[DFT-r2SCAN] La6CoIr2Pd (R3): colour CIELAB (L*) = 75, colour CIELAB (a*) = -1, colour CIELAB (b*) = 1, colour CIELAB (C*) = 2
[DFT-r2SCAN] HoPO4 (I41/amd) (remark: 4f levels left out): computed least direct gap slope with log volume = -7.95 eV, hydrostatic bulk modulus = 155 GPa [experiment: bulk modulus = 152 GPa (zircon, single crystal, 300 K, high-pressure single-crystal XRD)]